First-principles data

HSEsol predicts that CuGaSi2O6 (space group R3) (remark: doubtful) has a theoretical largest spacing between adjacent energy levels near the Fermi level of 2.418 eV. DFT-HSE06 predicts that Te-site P in La<sub>2</sub>TeH<sub>4</sub> (space group R-3m, No. 166) (25% P) (remark: doubtful: the cells may be in different spin or electronic states, so their differences needn't come from the stated change) has a theoretical largest spacing between adjacent energy levels near the Fermi level of 1.924 eV and a theoretical E<sub>gap</sub> (HOMO-LUMO) of 0.000 eV. DFT-HSE06 gives SnSiGe<sub>2</sub> (space group P-4m2, No. 115) a theoretical largest spacing between adjacent energy levels near the Fermi level of 0.353 eV and a theoretical E<sub>gap</sub> (HOMO-LUMO) of 0.353 eV. r2SCAN-L predicts that Cr<sub>2</sub>S<sub>3</sub>Se (space group P3m1, No. 156) has a theoretical largest spacing between adjacent energy levels near the Fermi level of 0.228 eV and a theoretical E<sub>gap</sub> (HOMO-LUMO) of 0.228 eV. BEEF-vdW gives Zn-site Te in zinc(II) oxide (1 in 18) a theoretical largest spacing between adjacent energy levels near the Fermi level of 1.097 eV and a theoretical E<sub>gap</sub> (HOMO-LUMO) of 0.000 eV. As measured, undoped ZnO (wurtzite, P63mc) has a band gap of 3.35 eV (300 K, direct). RS-DDH gives Ca<sub>3</sub>GeN<sub>3</sub> (space group R-3, No. 148) (remark: doubtful) a theoretical largest spacing between adjacent energy levels near the Fermi level of 1.492 eV. N12 gives Rb<sub>4</sub>RhO<sub>5</sub> (space group I4, No. 79) a theoretical largest spacing between adjacent energy levels near the Fermi level of 0.621 eV and a theoretical E<sub>gap</sub> (HOMO-LUMO) of 0.621 eV. r2SCAN+D3(BJ)-ATM gives O-site S in ilmenite cadmium metastannate (space group R-3, No. 148) (1 in 24) a theoretical largest spacing between adjacent energy levels near the Fermi level of 1.374 eV and a theoretical E<sub>gap</sub> (HOMO-LUMO) of 1.374 eV. Measurements on undoped CdSnO3 (ilmenite, R-3) find a band gap of 3.07 eV. PBE0 predicts that a neutral H interstitial in YHBr2 (space group R3m) (28-atom cell) (remark: doubtful: a hybrid seldom loses a moment, so this one has probably kept a false state from its start) has a theoretical largest spacing between adjacent energy levels near the Fermi level of 4.922 eV, a theoretical E<sub>gap</sub> (HOMO-LUMO) of 0.000 eV, a total spin magnetic moment of the cell of 0.000 μB and a largest single-site spin moment (m<sub>max</sub>) of 0.000 μB. DFT-HSE06 gives MgAc<sub>2</sub>O<sub>4</sub> (space group I4/mmm, No. 139) a theoretical largest spacing between adjacent energy levels near the Fermi level of 3.863 eV and a theoretical E<sub>gap</sub> (HOMO-LUMO) of 3.863 eV. AM05 gives RbLaSiC<sub>4</sub>N<sub>8</sub> (space group I-4, No. 82) a theoretical largest spacing between adjacent energy levels near the Fermi level of 4.058 eV and a theoretical E<sub>gap</sub> (HOMO-LUMO) of 4.058 eV. DFT-PBEsol predicts that a neutral native In interstitial in InGaP<sub>2</sub> (space group Cm, No. 8) (32-atom cell) has a theoretical largest spacing between adjacent energy levels near the Fermi level of 0.862 eV and a theoretical E<sub>gap</sub> (HOMO-LUMO) of 0.000 eV. In the lab, undoped InGaP2 (alloy, F-43m) shows a band gap of 1.9 eV (295 K). DFT-r2SCAN gives a neutral V vacancy in BaV2F6 (space group P-31m) (27-atom cell) (remark: not the ground state) a theoretical largest spacing between adjacent energy levels near the Fermi level of 2.221 eV and a theoretical E<sub>gap</sub> (HOMO-LUMO) of 0.000 eV. DFT-HSE06 predicts that HgIn4As4Se (space group R3m) has a theoretical largest spacing between adjacent energy levels near the Fermi level of 0.318 eV and a theoretical E<sub>gap</sub> (HOMO-LUMO) of 0.318 eV. r2SCAN+D3(BJ) predicts that a neutral As vacancy defect in In<sub>2</sub>Ga<sub>2</sub>P<sub>3</sub>As (space group Fmm2, No. 42) (32-atom cell) has a theoretical largest spacing between adjacent energy levels near the Fermi level of 0.459 eV and a theoretical E<sub>gap</sub> (HOMO-LUMO) of 0.000 eV. DFT-r2SCAN predicts that W-site Al in 2H-tungsten disulphide (space group P6<sub>3</sub>/mmc, No. 194) (25% Al) (remark: doubtful) has a theoretical largest spacing between adjacent energy levels near the Fermi level of 0.407 eV. When undoped WS2 (P63/mmc) is measured, the band gap is 1.4 eV (indirect, bulk).